Computed values

Crystal, Space group, Case, measured, Method, Remark, Result
In4GaN5, "R-3m, #166", in the Sc4GaN5 lattice, "Ga0.2In0.8N (alloy, P63mc): band gap = 0.98 eV (film, 10 K, photoluminescence)", DFT-PBEsol, -, theoretical minimum vertical band gap 1.136 eV
CdZn2S2Se, Imm2, -, -, optB88-vdW, -, mean atomic volume 23.2 Å³ per atom
Sc2MoAl2Ga, C2/m, -, -, SCAN, -, N(E) within ~0.4 eV of EF 0.668 states/eV per atom
L10 NiFe, "P4/mmm, #123", -, "NiFe (alloy, Fm-3m): saturation moment per atom = 1.64 μB (magnetic induction)", TPSS, -, net spin moment 1.63 μ_B/atom
zinc blende boron monophosphide, "F-43m, #216", "uniaxial [110] strain of +2%, laterally clamped", -, CHGNet 0.3.0 (machine-learned potential), -, energy difference ΔE with respect to the unstrained lattice 1.765 meV per atom; longitudinal stress in uniaxial tension (+) or compression (−) 1.964 GPa
K2CdSiO4, "I-4, #82", -, -, r2SCAN+D3(BJ)-ATM, without LO-TO splitting, ω_max(Γ) 885 cm-1
GeBi2Se4, "R-3m, #166", under 0.5 GPa, -, r2SCAN+rVV10, without LO-TO splitting, ω_max(Γ) 189 cm-1
delafossite YCuO2, "R-3m, #166", applied [11-20]–[1-100] shear of +4.5%, -, DFT-PBEsol, -, min. optical phonon freq. at Γ (imag. as negative) 121.6 cm-1
InPO4, I41/amd, -, -, DFT (LDA), -, min. optical phonon freq. at Γ (imag. as negative) 90.71 cm-1
MnNiAl, "P4/nmm, #129", -, -, PET-OMat-S (machine-learned potential), -, min. optical phonon freq. at Γ (imag. as negative) 149.6 cm-1
NbPd2, "Immm, #71", -, -, r2SCAN+rVV10, -, N(E) within ~0.2 eV of EF 0.582 states/eV per atom; ⟨vF⟩ 5.794 10⁵ m/s
VSn2S3Se3, "R3, #146", +1.2% isotropic strain within the (0001) plane, -, rVV10, without LO-TO splitting, ω_max(Γ) 344 cm-1